La2MoO6 (P21/c), neutral He interstitial, 36-atom cell / DFT-HSE06 / theoretical widest band gap in the vicinity of the Fermi level: 3.942 eV / theoretical HOMO-LUMO gap: 3.942 eV [measured: undoped La2MoO6 (I-42m): band gap 3.65 eV (powder, absorption edge from reflection spectrum)]
InAl4PAs4 (Cm), (010) surface, 4.0 Å film / DFT-HSE06 / ionization potential (IP): 6.09 eV
HfTi$_2$GeO$_8$ (Immm, No. 71), F$_\text{O}$ center (next to 1 Hf and 2 Ti), substituted fraction x = 1/32 / DFT-r2SCAN / unit-cell parameter a: 6.040 Å / length of lattice vector b: 6.468 Å / length of lattice vector c: 6.589 Å / avg. dopant–NN distance (3 neighbors): 2.141 Å / volumetric strain based on volume per atom: 0.510 %
hexagonal lithium iodate(10$\bar{1}$0) surface, 14.0 Å thick layer / DFT-PBEsol / ionization potential (IP): 6.51 eV
BaCaCdSb$_2$(100) surface (Cmc2$_1$, No. 36), 9.4 Å thick layer / PET-OMat-S (machine-learned potential) / E$_{surf}$: 0.57 J m⁻²
germania(001) surface (C2/m, No. 12), 10.6 Å thick layer / SOGGA (remark: doubtful: it includes the strain energy of another functional's geometry) / E$_{surf}$: 0.63 J m⁻²
copper indium sulfide(010) surface (Pna2$_1$, No. 33), 11.6 Å thick layer / DFT (LDA) / theoretical bandgap energy: 0.81 eV [measured: bulk CuInS2 (tetragonal, I-42d): band gap 1.5 eV (direct)]
Ti$_5$Ga$_2$C$_3$ (R$\bar{3}$m, No. 166), Ga$_\text{C}^{0}$ center (site 2 of 2), 40-atom simulation cell, with respect to the elemental phases / MACE-MPA-0 (machine-learned potential) / ΔE$_f$: 4.49 eV
Ir$_2$CuAl$_4$ (R$\bar{3}$m, No. 166), Va$_\text{Al}^{0}$ center (10-fold site), 49-atom simulation cell, with respect to the elemental phases / DFT-r2SCAN / ΔE$_f$: 2.03 eV
RbKBa$_4$Bi$_2$O$_{10}$ (C2/m, No. 12) / DFT-HSE06 / enthalpy of formation: -1.86 eV atom⁻¹
Tl$_3$CoCl$_5$ (I4/mcm, No. 140), Cd$_\text{Tl}$ center (8-fold site), substituted fraction x = 1/12 / DFT (LDA) / net spin magnetization integrated over the cell: 11 Bohr magnetons / highest spin magnetic moment among all atomic sites: 2.291 Bohr magnetons
RuCo4Al2Si3 (Amm2) / PET-OMat-S (machine-learned potential) / enthalpy of formation: -0.55 eV atom⁻¹